DFT results

We ran GGA-PBE on a neutral sulfur antisite on the selenium site in Pb4S2SeTe [#2] (32 atoms/cell) and found that its calculated maximum gap around the Fermi energy is 0.424 eV and its calculated energy gap between occupied and unoccupied states is 0.424 eV.
When a neutral sulfur antisite on the tin site (site 1 of 3) in TiSn3S5Se3 [#156] (36 atoms/cell) is calculated with LDA, the calculated maximum gap around the Fermi energy is 0.215 eV and the calculated energy gap between occupied and unoccupied states is 0.215 eV.
When rhombohedral GeTe (with +1% equibiaxial strain applied parallel to (0001)) is calculated with GGA-PBEsol, the calculated maximum gap around the Fermi energy is 0.474 eV and the calculated energy gap between occupied and unoccupied states is 0.474 eV. Experimentally, unstrained GeTe (R3m) has an optical gap of 0.8 eV (crystalline, approximate absorption edge, probably Burstein-shifted above the true gap).
We ran PBE+D3 on CdInAlO4 [#160] and found that its calculated maximum gap around the Fermi energy is 0.968 eV and its calculated energy gap between occupied and unoccupied states is 0.968 eV.
We ran GGA-PBE on rubidium replacing potassium in KSn2Cl5 [#69] (1 of 4 replaced) and found that its calculated maximum gap around the Fermi energy is 3.006 eV and its calculated energy gap between occupied and unoccupied states is 3.006 eV.
We ran GGA-PBE on oxygen replacing nitrogen (next to 1 Al and 3 In) in InAl2N3 [#186] (1 of 18 replaced) and found that its calculated maximum gap around the Fermi energy is 0.789 eV and its calculated energy gap between occupied and unoccupied states is 0.000 eV.
We ran GGA-PBE on InAl2P2As [#156] and found that its calculated maximum gap around the Fermi energy is 1.412 eV and its calculated energy gap between occupied and unoccupied states is 1.412 eV.
When silicon replacing phosphorus in wurtzite BP [#186] (1 of 18 replaced) is calculated with GGA-PBE, the calculated maximum gap around the Fermi energy is 0.890 eV and the calculated energy gap between occupied and unoccupied states is 0.000 eV. Experimentally, undoped BP (adamantine, F-43m) has a band gap of 2.0 eV (300 K).
When lanthanum replacing barium in BaSrCuO2Br [#160] (1 of 4 replaced) is calculated with GGA-PBE (remark: doubtful: the moment doesn't fit the electron count, so bands are partly filled on this k-mesh), the calculated maximum gap around the Fermi energy is 1.858 eV and the calculated energy gap between occupied and unoccupied states is 0.000 eV.
We ran GGA-PBE on bismuth replacing niobium in NbO2 [#88] (1 of 8 replaced) and found that its calculated maximum gap around the Fermi energy is 1.347 eV and its calculated energy gap between occupied and unoccupied states is 0.000 eV. In experiments on NbO2 (distorted rutile, body-centred tetragonal, I41/a), the band gap is 0.85 eV (film, optical absorption).
When indium replacing aluminum in AlN (1 of 24 replaced) is calculated with GGA-PBE, the calculated maximum gap around the Fermi energy is 3.651 eV and the calculated energy gap between occupied and unoccupied states is 3.651 eV. When undoped AlN (2H, P63mc) is measured, the band gap is 6.2 eV (300 K).
We ran r²SCAN on a neutral titanium antisite on the barium site (site 1 of 2) in BaTiO3 [#20] (30 atoms/cell) and found that its calculated maximum gap around the Fermi energy is 2.379 eV and its calculated energy gap between occupied and unoccupied states is 0.000 eV. When BaTiO3 (P4mm) is measured, the band gap is 3.3 eV (n-type).
We ran HSE06@PBE on LiBO2 [P21/c] and found that its calculated maximum gap around the Fermi energy is 7.536 eV and its calculated energy gap between occupied and unoccupied states is 7.536 eV. Measurements on it find an optical gap of 7.56 eV (vacuum-UV transmission cutoff).
We ran GGA-PBEsol on a neutral Ca-on-Mo antisite (site 2 of 2) in CaPbMo2O8 [I-4] (24-atom cell) and found that its calculated maximum gap around the Fermi energy is 1.146 eV and its calculated energy gap between occupied and unoccupied states is 1.146 eV.
We ran GGA-PBE on SiGe [#8] and found that its calculated maximum gap around the Fermi energy is 0.590 eV and its calculated energy gap between occupied and unoccupied states is 0.590 eV. In the lab, Si0.5Ge0.5 (alloy, amorphous) shows an optical gap of 1.45 eV (film, hydrogenated a-Si,Ge:H, about 50 at.% Ge, glow discharge, Tauc plot).
When bromine replacing iodine in hexagonal LiI (1 of 18 replaced) is calculated with GGA-PBEsol, the calculated maximum gap around the Fermi energy is 4.271 eV and the calculated energy gap between occupied and unoccupied states is 4.271 eV. When LiI (P63mc) is measured, the optical gap is 6.12 eV (film, exciton spectrum).